Computed values

Compound; Symmetry; System; Functional; Remark; Result; experimental value
ZnCdMg2S4; #121; -; LDA; -; formation energy per atom -1.11 eV per atom; -
ScGe2BiSe5; #156; -; rev-vdW-DF2; -; formation energy per atom -0.64 eV per atom; -
normal spinel Mg2SnO4; Fd-3m; -; PBE; -; average volume per atom 11.6 Å^3/atom; -
Pb6O; #163; -1% biaxial strain parallel to (0001); PBEsol; -; strain perpendicular to the (0001) plane 1.390 %; -
TaZrSi; #46; -; r2SCAN; -; formation energy per atom -0.68 eV per atom; -
TiMo3Ge8; Pm; -3% uniaxial strain along [100], other dimensions held; PET-OMAD-S (machine-learned potential); -; "energy difference ΔE with respect to the unstrained lattice 11.94 meV per atom; uniaxial tensile stress (negative in compression) -8.436 GPa"; -
AgYTe2; #113; uniaxial strain ε = -1% along [110]; PBEsol; without LO-TO splitting; highest-frequency Γ mode without LO–TO splitting 184 cm^-1; -
Ti7HfSi7Ge; #6; +4.5% biaxial strain parallel to (001); PBE; -; electronic DOS in a window of about ±0.4 eV centered on the Fermi energy 0.471 states/eV per atom; -
GeSi3O8; #5; -; WC; -; computed band gap Eg 4.69 eV; -
CuVP2S6; C2; -; LDA; -; magnetic moment 0.20 μB per atom; -
dialuminum triselenide; #146; -; GLLB-SC; -; electron effective mass 0.21 m_e; -
simple cubic germanium; -; -; PBE; -; "electronic DOS in a window of about ±0.2 eV centered on the Fermi energy 0.484 states/eV per atom; mean Fermi speed 14.10 10⁵ m/s; shear modulus (VRH average) 23.50 GPa; Hill Young's modulus EH 63.24 GPa; C11 145.8 GPa; C12 29.32 GPa"; "Ge (Fd-3m): Young's modulus = 141 GPa (single crystal); Ge (diamond, Fd-3m): shear modulus = 56.6 GPa (isotropic polycrystal average)"
Ir3RuO8; #12; +3% shear, axes [001] and [100]; PBE; -; electronic DOS in a window of about ±0.4 eV centered on the Fermi energy 0.473 states/eV per atom; -
rock-salt ytterbium(II) sulfide; -; -; SevenNet-0 (machine-learned potential); -; average volume per atom 22.8 Å^3/atom; volume = 22.87 Å³/atom (diffraction)
Cr3Sr5O10; #139; -; PBE+U; -; computed band gap on the k-point mesh, which may exceed the true gap (0 if below 0.1 eV) 0.00 eV; -
InRu6La2Si3; #25; uniaxial strain ε = +1.5% along [001]; MACE-MPA-0 (machine-learned potential); doubtful: it relaxed to a cell whose proportions differ from the given one's by over 8%; average volume per atom 18.4 Å^3/atom; -